orthorhombic Ba2La2NbAs5 in Pmc21 was studied in PET-MAD, harmonic, on a structure that the potential relaxed and DFT didn't, where its MLIP-predicted lowest ω_opt(Γ) (< 0 if imaginary) equals 11 cm⁻¹, its highest Γ-point phonon frequency without LO-TO splitting (machine-learning potential) equals 322 cm⁻¹, its lowest vibrational wavenumber among modes that double the unit cell (machine-learned force field, negative when imaginary) equals 6 cm⁻¹, its imaginary soft-mode frequency from an ML potential (most negative value, 0 if none) equals 0 cm⁻¹, its upper limit of the phonon spectrum predicted by an ML potential equals 323 cm⁻¹ and its average vibrational frequency calculated with a machine-learned force field equals 124 cm⁻¹.
La2Ni17 in R-3m was studied in DFT (r2SCAN), where its maximum atomic magnetic moment μ_max equals 0.66 μ_B, its μ_0M equals 0.42 T, its spin polarization ratio at the Fermi energy (absolute value) equals 69 % and its energy gain of the FM state over the most stable alternative spin configuration equals 36 meV per magnetic atom.
cubic Cr3Zn in Pm-3n was studied in DFT (r2SCAN), where its magnetization M equals 0.0 μB/atom.
the (401) monoclinic Ti5O7 surface in C2/m was studied in DFT (r2SCAN), where its γ_surf equals 1.1 J/m².
Within r2SCAN+rVV10, orthorhombic dicesium disulfide (Cs2S2) in Immm is found to have a bulk modulus K of 15 GPa.
When MnBr2 (P-3m1) is measured, the density is 4.385 g/cm³ (298 K, specific gravity 25/4 C). trigonal manganese(II) bromide (MnBr2) in P-3m1 was studied in r2SCAN+U+rVV10, where its ρ equals 4.42 g/cm³ and its ΔE vs. competing phases equals -331 meV/atom.
Within r2SCAN+U, orthorhombic Cu3FeO3 in Amm2 is found to have a formation energy from the elements of -0.8 eV atom⁻¹.
BaCo2GeO6 in P-1 (no spin) was studied in r2SCAN+U, where its formation energy from the elements equals -1.9 eV atom⁻¹.
Experimentally, PON (alloy, I-42d) has a formation enthalpy of -371.7 kJ/mol, or -1.284 eV/atom (298 K, high-temperature solution calorimetry in sodium molybdate melt). triclinic phosphorus oxynitride (PON) in P-1 (NSP calculation) was studied in r2SCAN+rVV10, where its formation energy from the elements equals -1.3 eV atom⁻¹.
RuO3 in Ama2 was studied in r2SCAN+rVV10, where its formation energy from the elements equals -0.6 eV atom⁻¹.
Within r2SCAN+rVV10, rhombohedral Ag3RuCl6 in R3 is found to have a magnetization M of 0.0 μB/atom.
Within r2SCAN+U, trigonal NaGaCr2O4 in P3m1 is found to have a formation energy from the elements of -2.1 eV atom⁻¹.
Within r2SCAN+rVV10, orthorhombic BiAl2O5 in Pnma (NSP calculation) is found to have an average volume per atom of 11 Å³/atom.
triclinic Al2Mo2O7 in P-1 was studied in DFT (r2SCAN), where its formation energy from the elements equals -2.6 eV atom⁻¹.
tetragonal Lu2Ta3ReRu8OsSn5 in I-4m2 was studied in DFT (r2SCAN), where its modulus of rigidity equals 118 GPa and its modulus of elasticity equals 301 GPa.
monoclinic GeV2S4 in P21/m was studied in DFT (r2SCAN), where its calculated E_g^dir equals 0.46 eV.
orthorhombic CuAlSeS in Pna21 was studied in hybrid DFT (HSE06), where its calculated E_g^dir equals 2.82 eV, its ρ equals 4.12 g/cm³ and its ΔE vs. competing phases equals 8 meV/atom.
Within DFT (r2SCAN), Nd2Fe3CoSi4 in P4/nmm is found to have a ρ of 6.44 g/cm³, a ΔE vs. competing phases of 7 meV/atom and a DOS(E_F) of 0.44 per eV per atom.
Within hybrid DFT (HSE06), tetragonal Ag2BeSiO4 in I-4 is found to have a calculated E_g^dir of 3.08 eV and a calculated SOC-corrected band gap of 2.61 eV.
monoclinic Sn2VO5 in C2/m was studied in r2SCAN+U+rVV10, where its average volume per atom equals 12 Å³/atom.
Within DFT (r2SCAN), hexagonal Zn3ScN3 in P63/mcm is found to have a ρ of 5.25 g/cm³, a ΔE vs. competing phases of 191 meV/atom and a cohesive energy per atom of 3.71 eV atom⁻¹.
Within r2SCAN+rVV10, the (110) cubic Tl3CuTeSe surface in I213 (remark: perhaps lowered by a distortion) is found to have a γ_surf of 0.1 J/m².
orthorhombic V2Pd4Cu in Immm was studied in DFT (r2SCAN), where its formation energy from the elements equals -0.3 eV atom⁻¹.
Be4MnO5 in Pmn21 was studied in r2SCAN+U, where its average volume per atom equals 8 Å³/atom.